DFT-HSE06 predicts that Zn₃BeSi₂O₈ (C2) has a calculated smallest direct gap of 5.25 eV.
r2SCAN+U gives K2Mn3Fe2O10 (C2/m) (temperature: 300) a four-phonon contribution to the total scattering rate of heat-carrying phonons at 300 K (BTE, r2SCAN+U) of 10.0 % and a mean free path at which the normalized cumulative κph reaches 0.5 at 300 K in r²SCAN+U BTE calculations of 22.4 nm.
DFT-r2SCAN gives Li₂CuAs (F4̄3m) a calculated density of 4.84 g cm⁻³, an E_compound − E_competing phases of 48 meV per atom and an atomisation energy per atom of 3.02 eV/atom.
r2SCAN, for the best-conducting or the mean polarisation gives Co₂AlSi (Fm3̄m) (remark: above a zero of ε1 at 1.44 eV that is too damped to count) an energy of the lowest-lying plasmon mode for the most conducting or the mean polarization of 22.81 eV.
Measurements on CaCN2 (R-3m) find a volume of 14.54 Å³/atom (diffraction). r2SCAN+rVV10 predicts that CaCN₂ (R3̄m) has a volume of 14.3 Å³/atom.
an optimally tuned hybrid (PBE-based) gives Sc₆Si₁₀O₂₉ (P1̄) a calculated difference between the minimum direct gap and the fundamental gap with the optimally tuned hybrid functional of 0.22 eV, a tuned SR EXX fraction of 33.4 % and a quadratic spread of the Wannier function used to tune the functional of 0.92 Å².
DFT-HSE06 predicts that Pr2MoB2O9 (P-1) (remark: 4f moments left out) has a magnetic moment of 0.00 μ_B/atom.
r2SCAN+rVV10 gives Zn₁₁(CN₂)₁₀(OH)F(110) surface (Imm2) (remark: may be polar) a surface formation energy of 0.77 J/m^2.
DFT-r2SCAN predicts that Bi6Mo2TeO18 (Pc) has a volume of 13.7 Å³/atom.
DFT-r2SCAN predicts that DyMg2Rh3 (I4/mmm) has a calculated density of 8.79 g cm⁻³, an E_compound − E_competing phases of 9 meV per atom and a total density of states (TDOS) at EF of 0.43 per eV per atom.
DFT-r2SCAN gives HfTa₂C₃ (Immm) a ΔEf of -0.85 eV/atom.
r2SCAN, for the best-conducting or the mean polarisation predicts that NaAl₄W₃Re₄O₂₇ (P2₁) (wavelength: 633, thickness: 10) has an energy of the lowest-lying plasmon mode for the most conducting or the mean polarization of 1.93 eV.
r2SCAN+rVV10 gives Y₃Au₃Bi₄ (I4̄3d) a volume of 25.5 Å³/atom.
AMSET without the carriers' screening of phonons (r2SCAN's bands fitted to HSE06's, with spin-orbit coupling) gives HgAs₂ (P4₁2₁2) (temperature: 600, bands: hse06, carriers: electrons, doping: 19) a μe (AMSET, 600 K) of 350 cm²/(V s), a second-best-axis μn at 600 K computed with AMSET of 348 cm²/(V s), a fraction of electron scattering due to polar phonons in the pure crystal at 600 K of 96 %, a polar optical phonon scattering rate of electrons in the pure crystal at 600 K of 39.8 per ps, an AMSET-calculated mobility at 600 K for an electron concentration of 10¹⁹ cm⁻³ of 288 cm²/(V s) and an electrical conductivity at an electron concentration of 10¹⁹ cm⁻³ and 600 K (AMSET) of 462 S/cm.
DFT-r2SCAN predicts that ordered Na₀.₅Li₁.₅BeF₄(010) surface (Ima2) has a surface formation energy of 0.39 J/m^2.
DFT-HSE06 predicts that NpNbO₆ (R3̄) has a calculated smallest direct gap of 2.75 eV.